DFT results

| compound | symmetry | experimental value | functional | remark | theoretical band gap E_g [eV] |
|---|---|---|---|---|---|
| NiNpSn2O8 | Cmmm | - | r²SCAN+U | - | 2.07 |
| PbHF3 | P21/m | - | HSE06 hybrid DFT | - | 5.85 |
| 51R-carborundum | - | SiC (hexagonal, c = 1.5117 nm, P63mc): band gap = 2.86 eV (300 K) | HSE06 hybrid DFT | - | 2.93 |
| C14H10ClNO6 | P-1 | - | HSE06 hybrid DFT | - | 4.16 |
| CoAuTe4 | C2/m | - | HSE06 hybrid DFT | - | 0.00 |
| C10H13ClN2O4S | C2/m | - | HSE06 hybrid DFT | - | 4.10 |
| cubic perovskite barium zirconium trisulfide | - | BaZrS3 (Pnma): band gap = 1.92 eV (single crystal, 295 K, band-to-band photoluminescence) | r²SCAN+rVV10 | - | 0.77 |
| Rb3SmV2O8 | P-3m1 | - | HSE06 hybrid DFT | 4f levels left out | 4.97 |
| Rb4CdU3O12 | Im-3m | - | HSE06 hybrid DFT | - | 3.81 |
| CdBeO2 | Pna21 | - | HSE06 hybrid DFT | - | 2.90 |
| TiVMn | Amm2 | - | r2SCAN meta-GGA | - | 0.00 |
| HgPuRuO6 | C2/c | - | r²SCAN+U | - | 0.83 |
| MgCd5As2Cl6 | P-3m1 | - | HSE06 hybrid DFT | - | 2.69 |
| Cs2CdO2 | C2/m | - | HSE06 hybrid DFT | - | 2.73 |
| Cs2Ag2TiSe4 | C222 | - | HSE06 hybrid DFT | - | 2.12 |
| KGe(CO3)(PO4) | P21 | - | r2SCAN meta-GGA | - | 5.03 |